Computed values

crystal; space group; system; theory; remark; result; lab value
antiperovskite SnSr3O; Pm-3m; uniaxial strain ε = -3% along [110]; GGA-PBE; -; "density 4.843 g/cm³; mean distance to the nearest neighbour 2.766 Å; shortest distance from Sr to its first shell of neighbours 2.556 Å; longest distance from Sr to its first shell of neighbours 2.610 Å; mean transverse strain 0.567 %"; unstrained SnSr3O (perovskite type, Pm-3m): density 4.78 g/cm³
NbCuCs2Se4; Fddd; uniaxial strain ε = +4.5% along [001]; GGA-PBEsol; -; "lattice constant a 5.722 Å; lattice constant b 14.22 Å; lattice constant c 26.30 Å; density 4.582 g/cm³; mean distance to the nearest neighbour 2.717 Å; shortest distance from Se to its first shell of neighbours 2.410 Å"; NbCuCs2Se4 (Fddd): a = 5.804, b = 14.486, c = 25.418 Å (293 K, diffraction, on the paper's own axes)
NiCo3Si8; Cmmm; -; PET-MAD-S 1.6 (machine-learned potential); -; volume 12.5 Å³ per atom; -
GeTiO4; Cmmm; -; GGA-PBE; doubtful; mean electronic relative permittivity 6.029; -
Zr2W2C3; R3m; +0.5% biaxial strain in the (0001) plane; WC; -; theoretical band gap 0.00 eV; -
Ni4GeSi3; Pm; +1.5% biaxial strain in the (001) plane; GGA-PBEsol; -; density of states within about 0.2 eV of the Fermi level 0.270 states/eV per atom; -
CsCdF3; Pm-3m; on the lattice of CsPbF3; PET-OMat-S+D3(BJ) (machine-learned potential); -; lowest optical phonon at the zone centre (negative if imaginary) 39.84 cm⁻¹; -
Ge5C; P-62m; -; GFN1-xTB (tight binding); -; density of states within about 0.4 eV of the Fermi level 0.067 states/eV per atom; -